Computed values

Formula, Case, Theory, Volume per atom [Å³/atom], measured
1T-titanium(IV) selenide, at 2 GPa, PBE+D3(BJ), 20, TiSe2 (P-3m1) at ambient pressure: volume 21.80 Å³/atom (diffraction)